| Compound | Space group | Case | Theory | Remark | Result | expt. |
|---|---|---|---|---|---|---|
| Na₂La₄Ta₂S₁₁O | P1 | - | DFT (r2SCAN) | - | hole conductivity effective mass (directional harmonic mean) 0.790 mₑ; maximum zone-centre vibrational frequency of the computational cell 662.8 1/cm; ΔH_mix relative to NaLa₂TaO₆ (P21/c) and NaLa₂TaS₆ (P21/c) 16.13 meV atom⁻¹ | - |
| La₂PtSn₃ | Imm2 | - | DFT-PBEsol | - | density of electronic states g(E) within roughly 0.2 eV on either side of the Fermi level 0.543 states/eV per atom | - |
| Cd₂ZnSeSTe | Imm2 | - | r²SCAN+rVV10 | doubtful: it includes the strain energy of another functional's geometry | ΔH_mix relative to Cd₂ZnS₂Te (I-4m2) and Cd₂ZnSe₂Te (I-4m2) 3.198 meV atom⁻¹ | - |
| ScHfB₄ | Immm | - | r²SCAN+SOC | - | mean atomic volume 9.9 A^3/atom | - |
| NaC | Immm | - | DFT (LDA) | doubtful: it includes the strain energy of another functional's geometry | formation energy per atom 0.33 eV/atom | NaC (I41/acd): formation enthalpy = 8.59 kJ/mol, or 0.0445 eV per atom (at 298 K, from a table of selected values) |
| Ba3PtAu2Sb3 | R32 | - | DFT (r2SCAN) | - | density 8.139 g/cm^3; average nearest-neighbour interatomic distance 2.985 Å; lattice parameter along the a axis 8.118 Å; unit-cell parameter c 14.65 Å; average distance from the Sb site to its 3 nearest neighbors 2.706 Å | - |
| TiRuCoGa | F-43m | at 4 GPa | DFT-PBEsol | without LO-TO splitting | maximum zone-center phonon frequency (no LO-TO splitting) 267 1/cm | - |
| Ce2N2Se | P-3m1 | -1% biaxial strain in the (0001) plane | hybrid DFT (HSE06) | - | perpendicular strain ε⊥ along the (0001) normal 0.778 % | - |
| MgCd₃Zr₄Zn₄ | I4mm | - | DFT (r2SCAN) | - | density of electronic states g(E) within roughly 0.4 eV on either side of the Fermi level 0.508 states/eV per atom; maximum zone-centre vibrational frequency of the computational cell 221.6 1/cm; ΔH_mix relative to MgZrZn (P4/nmm) and CdZrZn (P4/nmm) -13.90 meV atom⁻¹ | - |
| Ti₂HfSn | Cmcm | - | hybrid DFT (HSE06) | - | formation energy per atom -0.34 eV/atom | - |
| YAl₃O₆ | R3 | +2.25% uniaxial strain along [0001] | SCAN+rVV10 | - | theoretical minimum direct energy gap 6.021 eV | - |
| Cd₂Zn₃S₃Se₂ | R3m | - | DFT (r2SCAN) | - | lowest zone-centre optic mode frequency (negative when imaginary) 28.96 1/cm | - |
| CoRuAg | I4mm | - | TPSS | - | magnetization M 0.43 μ_B/atom | - |
| Hf₂Ru | P-3m1 | - | r²SCAN-L | - | formation energy per atom -0.32 eV/atom | - |
| ScRh2PtB | P4/mmm | - | RPA@r²SCAN | - | formation energy per atom -0.79 eV/atom | - |
| In₂B₄As₃Bi₃ | P3m1 | on the lattice of In2B4As3Sb3 | DFT (r2SCAN) | - | average nearest-neighbour interatomic distance 2.275 Å; average distance from the Bi site to its first coordination shell 2.343 Å | - |